When the Y5Si3 (10-10) (P63/mcm)/Ba2HfS4 (110) (I4/mmm) interface is calculated with r²SCAN+rVV10 with HSE06 band edges (remark: this method failed a lab check: a barrier's change between two metals on one substrate), the electron Schottky barrier is -0.575 eV and the hole Schottky barrier is 2.20 eV.
We ran r²SCAN+rVV10 on a LaOF (100) (P4/nmm)/BaSnO3 (110) (Pm-3m) stack, coincidence cell 2 and found that its W_sep is 1.83 J/m^2, its shortest film–substrate distance is 2.05 Å and its interface dipole is -1.27 eV.
When a NbN (100) (Fm-3m)/Ga2Se3 (010) (Cc) stack is calculated with r²SCAN+rVV10 (remark: this method failed a lab check: work of separation), the W_sep is 1.07 J/m^2.
We ran r²SCAN+rVV10 on Ga (010)/W2C (101) and found that its W_sep is 3.07 J/m^2 and its interface distance d_int is 1.63 Å.
We ran HSE06 + SOC on an AlGaN (Al fraction 0.1875)/AlGaN (Al fraction 0.8125) heterostructure grown on Al0.1875Ga0.8125N(0001) (remark: this method failed a lab check: barrier for holes) and found that its ΔEv (first layer relative to the second layer) is 0.348 eV.
We ran DFT (r2SCAN) on hcp Zn (non-spin-polarized) and found that its atomic volume is 14 Å^3/atom. In experiments on Zn (P63/mmc), the volume is 15.21 Å³/atom (diffraction).
We ran r²SCAN+rVV10 on an Al (110) (Fm-3m)/ScPtSb (110) (F-43m) stack, coincidence cell 2 and found that its shortest film–substrate distance is 2.52 Å and its interface dipole is 0.0219 eV.
We ran r²SCAN+rVV10 on an IrSi (101) (Pnma)/B4C (010) (Cm) stack (remark: this method failed a lab check: work of separation) and found that its W_sep is 3.44 J/m^2.